{"formula": "ordered Sc₀.₇₅In₀.₂₅N", "sg": "R3̄m", "xc": "GGA-PBEsol", "average volume per atom [A^3/atom]": 11.5}
{"formula": "LuScTa₂O₈", "sg": "Cm", "case": "under uniaxial strain of -1% in the [100] direction", "xc": "PW91", "average volume per atom [A^3/atom]": 14.5}
{"formula": "Si", "sg": "I4/mmm", "case": "started as I4/mmm", "xc": "LDA", "average volume per atom [A^3/atom]": 14.0, "measured": "Si (Fd-3m): volume 20.02 Å³/atom (298 K, diffraction)"}
{"formula": "ordered ZnS₀.₅Se₀.₅", "sg": "P3m1", "case": "under uniaxial strain of -1.5% in the [112̄0] direction", "xc": "PET-OMat-S (machine-learned potential)", "average volume per atom [A^3/atom]": 21.7}
{"formula": "Ga₆AlAs₇", "sg": "R3m", "case": "under uniaxial strain of +3% in the [11̄00] direction", "xc": "GFN1-xTB (tight binding)", "average volume per atom [A^3/atom]": 24.0}
{"formula": "TiSn₂PtS₈", "sg": "P2/m", "case": "under uniaxial strain of -1.5% in the [100] direction", "xc": "PBE+D3(BJ)", "average volume per atom [A^3/atom]": 20.1}
{"formula": "Sc₂Ge₂S₅", "sg": "P3̄m1", "xc": "rev-vdW-DF2", "average volume per atom [A^3/atom]": 20.7}
{"formula": "Ba2ScTaO6", "sg": "Pmm2", "case": "-2% biaxial strain in the (010) plane", "xc": "GGA-PBEsol", "average volume per atom [A^3/atom]": 13.4}
{"formula": "In₂AlPSb₂", "sg": "P3m1", "xc": "PBEsol+D3(BJ)", "average volume per atom [A^3/atom]": 28.4}
{"formula": "TiO₂", "sg": "P3₂21", "xc": "rigid-ion Morse (force field)", "average volume per atom [A^3/atom]": 19.2, "measured": "TiO2 (P42/mnm): volume 10.40 Å³/atom (diffraction)"}
{"formula": "GeSi₁₃", "sg": "R3m", "case": "+2% (0001) biaxial strain", "xc": "GGA-PBE", "average volume per atom [A^3/atom]": 21.3}
{"formula": "Mg₂Pb", "sg": "Fm3̄m", "xc": "GGA-PBEsol", "average volume per atom [A^3/atom]": 26.4, "measured": "volume 26.38 Å³/atom (293 K, diffraction)"}